DFT results

With r²SCAN+D3(BJ), we obtain for ZrSn2S4Se2 (P3m1) (+3% uniaxial strain along [11-20], other dimensions held) an average nearest-neighbour interatomic distance of 2.592 Å, a shortest Se–X distance (X in the first shell) of 2.670 Å and a distance from selenium to the furthest atom in its first coordination sphere of 2.712 Å. With LDA, we obtain for TaRu (P4/nmm, #129) a mean atomic volume of 15.4 Å³ per atom. Experiment gives TaRu (P4/mmm) a volume of 15.96 Å³/atom (diffraction). Calculations on Ti2ZrVGe2 (P-4m2, #115) with PBEsol yield a formation enthalpy of -0.54 eV/atom. With LDA, we obtain for AgRu2 (P6_3/mmc, #194) a calculated energy band gap of 0.00 eV. Calculations on Ca2AlNbO6 (I4/m) (on the lattice of Sr2AlNbO6) with SevenNet-l3i5 (machine-learned potential) (remark: without LO-TO splitting) yield a maximum zone-center phonon frequency (no LO-TO splitting) of 768 1/cm. With DSH, we obtain for KCaI2Br (Cmcm, #63) a calculated energy band gap of 6.34 eV. With PBEsol on HSE06 bands + spin-orbit coupling, we obtain for SiGe (Pmma) (+3% biaxial strain in the (010) plane) (remark: doubtful) an orientation-averaged electron mobility at 300 K of 42170 cm² V⁻¹ s⁻¹, an average electron mobility μ_e parallel to the strain plane at 300 K of 55170 cm² V⁻¹ s⁻¹, a p-type carrier mobility at 300 K (orientational average) of 2863 cm² V⁻¹ s⁻¹, a mean mobility of holes parallel to the strained plane at 300 K of 1112 cm² V⁻¹ s⁻¹ and a hole mobility μ_h normal to the plane of strain at 300 K of 6366 cm² V⁻¹ s⁻¹. With r2SCAN, we obtain for CuPt-ordered In0.5Al0.5P (under 1.5 GPa) a relative volume variation of -1.828 %. Calculations on SrPbO2 (Pmmn, #59) with MACE-MPA-0 (machine-learned potential) (remark: doubtful: it relaxed to a cell whose proportions differ from the given one's by over 8%; without LO-TO splitting) yield a maximum zone-center phonon frequency (no LO-TO splitting) of 589 1/cm. With LDA, we obtain for Y3C2 (R-3m, #166) a formation enthalpy of -0.34 eV/atom. With PBEsol, we obtain for ordered Rb0.5Li0.5Cl (P4/nmm, #129) (+0.8% uniaxial deformation along [001]) an E(ε) − E(0) of 0.121 meV/atom and an applied uniaxial stress (σ > 0 for tension) of 0.297 GPa. Calculations on TiNiB4 (Cmmm, #65) with PET-OMat-S (machine-learned potential) yield a wavenumber of the lowest-lying optical phonon at the Brillouin zone centre (negative if imaginary) of 94.75 1/cm. With mTASK, we obtain for GaAl2P2Sb (I-4m2) (remark: doubtful) a hole eff. mass (directional harmonic avg.) of 0.277 m₀. With PBEsol, we obtain for InAl5AsSb5 (P3m1, #156) a mean atomic volume of 29.0 Å³ per atom. With r2SCAN, we obtain for ZnPtSb (F-43m, #216) a λ_ep of 0.496 and an electron mean free path at 300 K of 9.892 nm. With HSE06+D3(BJ), we obtain for Zr3S2Se2Te2 (P3m1, #156) an average DOS within approximately ±0.2 eV of the Fermi level of 0.142 states/eV per atom.